First-principles data

| Crystal | Symmetry | System | Method | Remark | Result | experiment |
|---|---|---|---|---|---|---|
| In5Ga2PAs6 | R3m | +0.75% biaxial strain in the (0001) plane | PBEsol | - | volume 26.5 Å³/atom | - |
| tetragonal CsAuCl3 perovskite | I4/mmm | +2.4% uniaxial strain along [001], other dimensions held | PBEsol | - | lowest optical phonon at the zone centre (negative if imaginary) 31.80 cm⁻¹ | - |
| trigonal AuCuSn<sub>2</sub> | #164 | -0.75% uniaxial strain along [1-100] | PET-OMAD-S (machine-learned potential) | - | energy relative to the unstrained cell 0.226 meV/atom; uniaxial stress, positive in tension -0.467 GPa | - |
| trigonal Cd<sub>2</sub>HgS<sub>2</sub>Te | #156 | - | Stillinger-Weber (force field) | - | shear modulus (Hill average) 26.07 GPa; Young's modulus (Hill average) 67.20 GPa; elastic constant C11 85.53 GPa; elastic constant C12 32.86 GPa; elastic constant C13 35.47 GPa; elastic constant C33 101.0 GPa | - |
| B1 hafnium nitride | - | on the lattice of ScN | LDA | - | elastic constant C44 131.1 GPa; Poisson's ratio (Hill average) 0.266; longitudinal speed of sound in a polycrystal 6.330 km/s; transverse speed of sound in a polycrystal 3.577 km/s; elastic Debye temperature 534.2 K | unstrained HfN (Fm-3m): C44 150 GPa (295 K, neutron scattering); unstrained HfN (NaCl type, Fm-3m): Debye temperature 291 K (298 K, diffraction, X-ray Debye-Waller factors); unstrained HfN (cubic, Fm-3m): Poisson's ratio 0.25 |
| monoclinic Sn<sub>6</sub>S<sub>3</sub>Se<sub>2</sub>Te | #10 | - | PET-OMat-S (machine-learned potential) | without LO-TO splitting | highest zone-center phonon 183 cm-1 | - |
| cubic Tl<sub>6</sub>NI<sub>3</sub> | #225 | - | optB88-vdW | - | computed band gap 0.00 eV | - |
| Cd2Sn | P63/mmc | at 6 GPa | PBE | - | lattice constant a 5.136 Å; lattice constant c 5.944 Å; density 8.401 g/cm³; mean distance to the nearest neighbour 2.968 Å; mean distance from the Sn site to its 11 nearest neighbours 3.158 Å | - |
| monoclinic Cd<sub>3</sub>S<sub>2</sub>Te | #12 | +1.5% shear strain between [010] and [100] | PBEsol | - | density of states within about 0.4 eV of the Fermi level 0.151 states/eV per atom; energy relative to the unstrained cell 0.429 meV/atom; shear stress 0.412 GPa | - |
| 4H-zinc sulfide | - | - | HSE06@PBE | - | computed band gap 3.18 eV | band gap 3.85 eV (4H) |
| orthorhombic GaBNSb | #25 | - | vdW-DF-C09 | - | formation energy 0.09 eV/atom | - |
| La2Tl | P63/mmc | - | LDA | doubtful: it includes the strain energy of another functional's geometry | formation energy -0.35 eV/atom | - |
| monoclinic zinc metasilicate | #12 | - | PBE | - | lowest optical phonon at the zone centre (negative if imaginary) 105.2 cm⁻¹ | - |
| K2SrSnBr6 | P4/m | at 4 GPa | PBE+D3 | - | volume 32.5 Å³/atom | - |
| rhombohedral NbSbBr | #160 | - | PBE+D3(BJ) | - | volume 23.8 Å³/atom | - |
| YScGaN3 | P3m1 | on the lattice of YScInN3 | PBE | - | computed smallest direct gap 1.700 eV | - |
| Sn3Ge3Si2 | Pmm2 | -1% uniaxial strain along [010] | PBE+D3(BJ) | - | energy relative to the unstrained cell 0.822 meV/atom; uniaxial stress, positive in tension -0.988 GPa | - |
| 2H-SiC | P63mc | +1.6% biaxial strain in the (10-10) plane, other dimensions held | PBEsol | - | hole mass (harmonic mean over directions) 0.658 m_e; energy relative to the unstrained cell 8.466 meV/atom; mean in-plane stress, positive in tension 8.729 GPa | unstrained SiC (6H, P63mc): hole mass 1 m_e (single overall value) |
| rhombohedral In<sub>7</sub>Te<sub>10</sub> | #155 | +2.4% biaxial strain in the (11-20) plane, other dimensions held | PBEsol | - | energy relative to the unstrained cell 5.047 meV/atom; mean in-plane stress, positive in tension 0.865 GPa | - |
| trigonal Hg<sub>6</sub>S<sub>2</sub>Se<sub>3</sub>Te | #156 | - | HSE06 | - | computed band gap 0.00 eV | - |
| rhombohedral ordered Sn<sub>0.25</sub>Si<sub>0.75</sub> | #160 | -1.5% biaxial strain in the (0001) plane | PBEsol | - | energy relative to the unstrained cell 5.063 meV/atom; mean in-plane stress, positive in tension -2.375 GPa | - |
| GaAlAs2 | P-4m2 | - | GW (G0W0 from PBEsol) | doubtful: the step to a band edge, which was taken from another method's bands, may not hold here | computed band gap 1.73 eV | - |
| trigonal CdZn<sub>3</sub>S<sub>2</sub>Se<sub>2</sub> | #156 | at 4 GPa | LDA+U | - | computed smallest direct gap 0.610 eV | - |
| tetragonal Si<sub>2</sub>CGe | #115 | - | rev-vdW-DF2 | - | density of states within about 0.2 eV of the Fermi level 0.193 states/eV per atom; mean Fermi velocity 4.730 10⁵ m/s | - |
| cubic ordered Mg<sub>0.25</sub>Zn<sub>0.75</sub>O | #215 | -3% uniaxial strain along [001] | rigid-ion Morse (force field) | - | volume 11.7 Å³/atom | - |
| SnWO5 | Cm | +0.75% biaxial strain in the (001) plane | r2SCAN | - | volume 12.9 Å³/atom | - |
| Pb3MgO4 | P4/mmm | - | rVV10 | - | lowest optical phonon at the zone centre (negative if imaginary) -275.5 cm⁻¹ | - |
| monoclinic BST50 | #6 | - | HSE06 | - | computed smallest direct gap 4.061 eV | BaSrTi2O6 (alloy, Pm-3m): smallest direct gap 3.96 eV (film, optical transmittance) |
| tetragonal barium indium niobate | #123 | - | PET-OMat-S (machine-learned potential) | - | volume 15.0 Å³/atom | - |
| TaNb2HfC3 | R3m | - | MACE-MPA-0 (machine-learned potential) | without LO-TO splitting | highest zone-center phonon 627 cm-1 | - |
| Cu7VAs4 | C2/c | - | PBE | - | magnetic moment 0.00 μB/atom | - |
| trigonal K<sub>3</sub>NaCr<sub>2</sub>O<sub>8</sub> | #164 | -2% uniaxial strain along [0001] | SevenNet-l3i5 (machine-learned potential) | - | volume 16.6 Å³/atom | unstrained K3NaCr2O8 (P-3m1): volume 15.97 Å³/atom (diffraction) |